SevenNet-l3i5+D3(BJ) (machine-learned potential) gives rhombohedral ordered In0.5Ga0.5Se (R3m) (+3.6% uniaxial deformation along [11-20]) a strain energy per atom of 4.947 meV/atom and a σ_uniaxial (tensile > 0) of 1.624 GPa.
MACE-MPA-0+D3(BJ) (machine-learned potential) gives tetragonal ordered Zn2Ge0.5Si0.5O4 (I-4) a bulk modulus B of 125 GPa.
RPBE+D3 predicts that orthorhombic Ga3As2Sb (C222_1) (remark: doubtful: it includes the strain energy of another functional's geometry) has a formation enthalpy of -0.3 eV atom⁻¹.
LDA predicts that orthorhombic ScB2N3 (Fmm2) (remark: doubtful: the gap is so narrow that the bands may be inverted) has a harmonic average of the effective mass of holes over crystal directions of 1.024 m₀.
PBE predicts that orthorhombic Nb2O5 (Pmmn) ((001)-plane biaxial strain: +1.2%) has a computed Eg^dir of 2.795 eV. In experiments on unstrained Nb2O5 (orthorhombic T-phase, Pbam), the band gap is 3.42 eV (powder, UV-vis spectroscopy).
r2SCAN predicts that cubic SrTiO3 (Pm-3m) (-1% uniaxial deformation along [001]) has a V/N of 12 Å3/atom. Experiment gives unstrained SrTiO3 (Pm-3m) a volume of 11.91 Å³/atom (diffraction).
PBEsol gives hexagonal ScMn6Ge6 (P6/mmm) a DOS within ~0.4 eV of EF of 0.559 states/eV per atom, a spin polarization ratio near the Fermi energy of 7.41 % and a maximum local spin moment of 2.054 Bohr magnetons. When ScMn6Ge6 (P6/mmm) is measured, the ordered moment is 2.12 μB (for Mn, at 1.5 K, by neutron diffraction, on a powder).
PET-OMAD-S (machine-learned potential) predicts that tetragonal TiMoN2 (P4/mmm) (remark: without LO-TO splitting) has an ω_max(Γ) of 563 cm⁻¹.
PBE+D3(BJ)-ATM predicts that rutile TiO2 (P42/mnm) (-2.4% uniaxial strain along [001]) (remark: without LO-TO splitting) has an ω_max(Γ) of 794 cm⁻¹. Measurements on unstrained TiO2 (rutile, P42/mnm) find a highest zone-centre phonon of 826 cm⁻¹ (B2g, highest Raman-active mode).
PET-MAD-S 1.6 (machine-learned potential) gives CsTi2CP (P4mm) a c44 of 0.78 GPa.
PBEsol gives trigonal Pb2GeS3 (P-3m1) ((0001)-plane biaxial strain: +2.4%) a lattice parameter a of 4.122 Å, a lattice constant c of 9.731 Å, a calculated density of 6.764 g/cm³, an average nearest-neighbour interatomic distance of 2.852 Å, a shortest Ge–neighbor distance in the first coordination shell of 2.762 Å and a longest Ge bond length in the first coordination shell of 2.762 Å.
PBE gives orthorhombic MnZnTiO4 (Imma) (+1.5% uniaxial deformation along [001]) a longest O bond length in the first coordination shell of 2.272 Å and an average strain perpendicular to the loading direction of -0.520 %.
PBE gives L10 AuAg (P4/mmm) a lowest zone-center optical phonon frequency (negative if imaginary) of 89.64 cm⁻¹.
PBE predicts that trigonal WMo2VS8 (P3m1) ((0001)-plane biaxial strain: +3%) has a DOS within ~0.4 eV of EF of 0.157 states/eV per atom, a spin polarization ratio near the Fermi energy of -28.00 % and a maximum local spin moment of 0.698 Bohr magnetons.
LDA gives cubic CaSi2 (Fm-3m) (remark: doubtful: it includes the strain energy of another functional's geometry) an energy difference ΔE with respect to the R-3m phase of 852.4 meV/atom.
PW91 gives MgCu (P4mm) a computed band-gap energy of 0.0 eV.